First-principles data

Compound  Space group  System  lab value  Method  Remark  Result
SrMgZn  -  thin (001)-oriented layer, ~8 Å thick, indexed on the ordered crystal's axes, outermost Sr replaced by Ba  -  optPBE-vdW  -  density of states N(E) averaged over approximately EF ± 0.2 eV 0.917 states/eV per atom
TiTaNiAu (110)  P4mm, #99  thickness t = 4.5 Å  -  PBEsol  -  surface energy 2.1 J/m2
MnFe2Ni3  P4/nmm  -  -  PBEsol  -  B0 182 GPa
LiCu2Si  Fm-3m  Cd substituting for Cu, 1 in 16  -  HSE06  -  density of states N(E) averaged over approximately EF ± 0.4 eV 0.181 states/eV per atom
Ru2CoCu (11-20)  P-6m2, #187  thickness t = 3.9 Å  -  LDA  -  total magnetic moment per atom 0.7 μB per atom
CaZnSbH (11-20)  R3m, #160  thickness t = 4.3 Å  -  r2SCAN  -  ionization potential (IP) 4.6 eV
Sr2CoO2Cl2  I4/mmm, #139  Al substitutional on Co, 1 in every 5 substituted  -  r2SCAN  -  density of states N(E) averaged over approximately EF ± 0.4 eV 0.097 states/eV per atom; spin polarization P close to the Fermi level -86.88 %; net spin magnetization integrated over the cell 11 μB; maximum local spin moment 2.386 μB
UNi2In  Fm-3m  -  -  r2SCAN  -  density of states N(E) averaged over approximately EF ± 0.2 eV 1.406 states/eV per atom; average electron speed at the Fermi level 1.956 10⁵ m/s
NiAlGe  F-43m  -  -  HSE06  -  theoretical energy band gap 0.0 eV
Cs2RbFeF6 (110)  Fm-3m, #225  thickness t = 6.5 Å  -  HISS  -  electron affinity 1.5 eV
ordered In0.8Ga0.2As (100)  I-4, #82  thickness t = 19.0 Å  -  HSE06  -  ionization potential (IP) 4.9 eV
Ag2Al  C2/c  (100) surface, 10.6 Å film  -  HSE06  -  density of states N(E) averaged over approximately EF ± 0.2 eV 0.181 states/eV per atom
Ta2AlC MAX phase  P63/mmc  (11-20) surface, 7.7 Å film  -  HSE06  -  density of states N(E) averaged over approximately EF ± 0.2 eV 0.477 states/eV per atom
Li4BaAs2  R-3m, #166  -  -  r2SCAN  -  E_f -1.0 eV/atom
Mg2MnSe3 (100)  Imm2, #44  thickness t = 8.4 Å  -  HSE06  not the ground state  total magnetic moment per atom 0.8 μB per atom
Cs2TlTiCl6  R-3, #148  -  -  r2SCAN  -  a-axis length 7.849 Å; unit-cell parameter c 18.30 Å
WCoPt2  I4/mmm, #139  Hf substitutional on W, 1 in every 9 substituted  -  PBEsol  -  substitution energy E_sub -2.5 eV
V2Ir3Al  P4/mmm, #123  Ga substitutional on Al, 1 in every 4 substituted  -  PBEsol  -  substitution energy E_sub 0.9 eV
α-PbO2-type SnO2  Pbcn  Mo substituting for Sn, 1 in 8  SnO2 (Pbcn): band gap 3.74 eV (film, optical transmission)  HSE06  -  theoretical widest DOS gap near the Fermi level EF 2.015 eV; theoretical E_gap (HOMO-LUMO) 1.260 eV; net spin magnetization integrated over the cell 2 μB; maximum local spin moment 1.250 μB
Cs2BiF6 (111)  Fm-3m, #225  thickness t = 16.1 Å  -  r2SCAN  doubtful: the average over energy may be far from the value at the Fermi level itself, and can even change the other way  density of states N(E) averaged over approximately EF ± 0.2 eV 0.547 states/eV per atom
TiPtAu (110)  I4mm, #107  thickness t = 7.1 Å  -  TASK  -  E_vac − EF 4.3 eV
V9Te8  P1  Nb substituting for V (site 1 of 9), 1 in 18  -  LDA  doubtful: it includes the strain energy of another functional's geometry  substitution energy E_sub -0.1 eV
Ca2AgAl7  P4mm, #99  neutral Al antisite on the Ag site, 40-atom host supercell  -  HSE06  -  density of states N(E) averaged over approximately EF ± 0.4 eV 0.204 states/eV per atom
MnCoCdSi  P4mm, #99  -  -  PBEsol  -  aggregate compressional wave velocity VP 5.632 km s⁻¹; transverse acoustic velocity vT in polycrystalline form 3.104 km s⁻¹; θD from the mean sound velocity 439.1 K